Calculated properties

Crystal; Symmetry; Method; Shear modulus [GPa]; Young's modulus [GPa]; lab value
Li2GeSe3; Imm2; r2SCAN+rVV10; 10; 27; -
Sn4TeSe3; Pm; r2SCAN+rVV10; 19; 46; -
NbInO2F; P4/mmm; DFT (r2SCAN); 61; 160; -
triclinic IrTe2; -; r2SCAN+rVV10; 35; 88; -
Mg6SiO8; Fm-3m; DFT (r2SCAN); 121; 289; -
CuMg3O4; I41/acd; r2SCAN+U+rVV10; 108; 268; -
hexagonal ReB2; -; DFT (r2SCAN); 291; 686; shear modulus 276 GPa (polycrystal, 300 K, resonant ultrasound spectroscopy), Young's modulus 661 GPa (hexagonal ReB2 type, 295 K, resonant ultrasound spectroscopy)
MgCa4S5; I4/m; DFT (r2SCAN); 44; 107; -
Al2Ga3In3Mg8Sr4N16; Pm; DFT (r2SCAN); 64; 163; -
AlRh4Sc3; P4/mmm; DFT (PBEsol); 72; 188; -
CaNaCsI3Br; Pnma; DFT (r2SCAN); 6; 16; -
Fe2MnO5; C2/c; r2SCAN+U; 100; 257; -
LiPd3H4; Pbam; DFT (r2SCAN); 25; 69; -
Cu2GeSb; P-6m2; DFT (r2SCAN); 29; 80; -
Tl2GeS4; P21/c; r2SCAN+rVV10; 10; 26; -
Sc3Se4; R-3m; DFT (r2SCAN); 20; 50; -
Ga12MgO19; R-3; DFT (r2SCAN); 84; 218; -
Tl2GeTe4; Pnma; r2SCAN+rVV10; 12; 31; -
AlGa12InN14; Pmc21; DFT (r2SCAN); 109; 276; -
Mo3B2S9; P-62m; r2SCAN+rVV10; 31; 76; -
HoNa2F5; C222; DFT (r2SCAN); 27; 70; -
NbTa3ZrN6; P6322; DFT (r2SCAN); 187; 461; -
AlMg2NaS4; Pmn21; r2SCAN+rVV10; 18; 47; -
Al3Cu; P4/mmm; DFT (PBEsol); 53; 135; -